- TiZrCN [P4/mmm], +3% uniaxial strain along [100]: DFT-PBEsol softest optical mode frequency at q = 0 (negative if unstable) 220.2 cm^-1
- SnGeSiO6 [P2]: DFT-PBEsol softest optical mode frequency at q = 0 (negative if unstable) -117.3 cm^-1
- SiGe [#164], +0.8% (11-20) biaxial strain: GFN1-xTB (tight binding) softest optical mode frequency at q = 0 (negative if unstable) 68.97 cm^-1
- B6P [R-3m], +1% uniaxial strain along [0001]: DFT-PBE softest optical mode frequency at q = 0 (negative if unstable) 328.4 cm^-1, mean clamped-ion dielectric constant 7.542, orientationally averaged refractive index in the long-wavelength limit 2.746, optical anisotropy Δn (ne − no) 0.005 [measured: unstrained B6P (R-3m): refractive index 2.8 (at 589 nm, in the basal plane, 300 K)]
- CoPtSi4 [#123]: MACE-MPA-0 (machine-learned potential) softest optical mode frequency at q = 0 (negative if unstable) 90.17 cm^-1
- Mg2TlAlI8 [#65]: SevenNet-0 (machine-learned potential) softest optical mode frequency at q = 0 (negative if unstable) -132.2 cm^-1
- YGa2Al3N6 [#156]: PET-OMAD-S (machine-learned potential) softest optical mode frequency at q = 0 (negative if unstable) 22.10 cm^-1
- TiRu3Al6 [#38]: PET-MAD-S 1.6 (machine-learned potential) softest optical mode frequency at q = 0 (negative if unstable) -86.31 cm^-1
- w-boron nitride, +3% axial strain along [0001] at fixed cross-section: PBE+D3(BJ) softest optical mode frequency at q = 0 (negative if unstable) 467.7 cm^-1, mean clamped-ion dielectric constant 4.665 [measured: unstrained BN (F-43m): electronic permittivity 4.5]
- HfSi6C7 [#160]: SevenNet-0+D3(BJ) (machine-learned potential) softest optical mode frequency at q = 0 (negative if unstable) 49.47 cm^-1
- ZrHfN2 [#187]: DFT-PBE softest optical mode frequency at q = 0 (negative if unstable) 147.4 cm^-1
- InGaS2 [#187]: PBE+D3 softest optical mode frequency at q = 0 (negative if unstable) 46.79 cm^-1
- CrMoN2 [#164]: PET-OMat-S (machine-learned potential) softest optical mode frequency at q = 0 (negative if unstable) -48.41 cm^-1
- NbPO5 [P4/nmm], -1% biaxial strain in the (001) plane: PET-OMat-S (machine-learned potential) softest optical mode frequency at q = 0 (negative if unstable) 39.14 cm^-1
- Ba3SnTa2O9 [#164]: MACE-MPA-0 (machine-learned potential) softest optical mode frequency at q = 0 (negative if unstable) -100.6 cm^-1
- chalcopyrite zinc tin antimonide, P = 1 GPa: optB88-vdW softest optical mode frequency at q = 0 (negative if unstable) 45.36 cm^-1
- rhombohedral diindium trioxide: DFT-PBEsol softest optical mode frequency at q = 0 (negative if unstable) 121.7 cm^-1
- Mg2CdZnSe4 [#6], +2% axial strain along [100] at fixed cross-section: PET-MAD-S 1.6 (machine-learned potential) softest optical mode frequency at q = 0 (negative if unstable) 48.00 cm^-1
- 2H-WS2 [P63/mmc], -2.25% uniaxial strain along [11-20]: rVV10 softest optical mode frequency at q = 0 (negative if unstable) 25.01 cm^-1
- TaNbCo4 [F-43m]: MACE-MPA-0 (machine-learned potential) softest optical mode frequency at q = 0 (negative if unstable) 72.10 cm^-1
- Li6CaCl8 [#225]: SevenNet-0 (machine-learned potential) softest optical mode frequency at q = 0 (negative if unstable) 82.39 cm^-1
- NbZr3C2Ge2 [#35]: SevenNet-0 (machine-learned potential) softest optical mode frequency at q = 0 (negative if unstable) -50.31 cm^-1
- HfSnPtSe6 [#156]: SevenNet-0+D3(BJ) (machine-learned potential) softest optical mode frequency at q = 0 (negative if unstable) 13.71 cm^-1
- La2PtGeO6 [#148]: MACE-MPA-0 (machine-learned potential) softest optical mode frequency at q = 0 (negative if unstable) -109.2 cm^-1